Simulation summary

* MnP-type nickel monogermanide, (001) surface, 5.8 Å thick film: LDA work function 4.51 eV
* tantalum(IV) sulfide (space group R-3m), ultrathin sheet, 3 monolayers: RPBE work function 4.98 eV [measured: TaS2 (P63/mmc): work function 5.6 eV]